First-principles data

- SrAuCuGe2 [#119], ε_biax = +1.5% in the (001) plane: r2SCAN lowest optical phonon at the zone centre (negative if imaginary) 13.61 cm⁻¹
- ecandrewsite (ZnTiO3), ε_biax = +2.4% in the (0001) plane: LDA+U calculated band gap 3.19 eV [experimental value: unstrained ZnTiO3 (R-3): band gap = 3.06 eV]
- CoPdCu2N [#123], ε_biax = -4.5% in the (001) plane: r2SCAN volume 10.8 Å³ per atom
- WTa3 [Cmmm]: HSE06 volume 17.4 Å³ per atom
- NaInTe2 [#122]: r2SCAN volume 38.4 Å³ per atom [experimental value: NaInTe2 (I4/mcm): volume = 31.53 Å³/atom (diffraction)]
- ordered HfIn0.5Ga0.5 [#123]: PET-OMat-S (machine-learned potential) bulk modulus 102 GPa
- ZrRu6Si4 [#187]: r2SCAN formation energy -0.60 eV per atom
- BaPtSe6 [#2]: PBE0-1/3 calculated band gap 2.77 eV
- LaNiZnAl [R3m]: HSE06 calculated band gap 0.00 eV
- YSbV2O8 [#119]: HSE06 calculated smallest direct gap 3.728 eV, hole mass (harmonic mean over directions) 1.560 m_e
- InGa2NAs2 [#44], [100], [001] shear strain component = +2.25%: r2SCAN mean distance to the nearest neighbour 2.277 Å, shortest distance from N to its first shell of neighbours 2.104 Å, longest distance from N to its first shell of neighbours 2.241 Å
- MoAl5 [#167]: HSE06 density of states within about 0.4 eV of the Fermi level 0.228 states/eV per atom
- TaFeNi2 [#139]: EAM (force field) highest zone-centre vibration of the computed cell 295.6 cm⁻¹
- CuAuSn [#139], ε_biax = +0.5% in the (001) plane: r²SCAN+SOC density of states within about 0.2 eV of the Fermi level 0.286 states/eV per atom, energy relative to the unstrained cell 0.387 meV/atom, mean in-plane stress, positive in tension 0.562 GPa
- Sr3VO4 [P2/c]: r2SCAN formation energy -2.67 eV per atom
- In3Ga2Al2As7 [#119]: LDA volume 24.5 Å³ per atom
- MgAl2F8 [#12]: rVV10 density 2.404 g/cm³, mean distance to the nearest neighbour 1.721 Å, lattice constant a 9.628 Å, lattice constant b 5.518 Å, lattice constant c 5.988 Å, β of the conventional cell 90.58 °
- Y2S2Te [#164]: LDA formation energy -2.00 eV per atom
- PbSi5C6 [P31m]: PBEsol hole mass (harmonic mean over directions) 0.649 m_e, shear modulus (Hill average) 154.9 GPa, Young's modulus (Hill average) 368.8 GPa, elastic constant C11 427.2 GPa, elastic constant C12 103.2 GPa
- Nb11Os [#71], 6 GPa: r²SCAN+SOC calculated band gap 0.00 eV
- KNa2P [#59], ε_biax = +0.75% in the (001) plane: HSE06 longest distance from P to its first shell of neighbours 2.964 Å, strain normal to the (001) plane -0.925 %
- RbMgH2F [#123]: PET-MAD-S 1.6 (machine-learned potential) lowest optical phonon at the zone centre (negative if imaginary) 165.8 cm⁻¹
- cubic BN, +3.6% strain along the [001] axis, no transverse cell relaxation: AM05 lowest optical phonon at the zone centre (negative if imaginary) 990.1 cm⁻¹
- AsP3 [R3]: PBEsol (remark: without LO-TO splitting) highest zone-center phonon frequency 397 cm⁻¹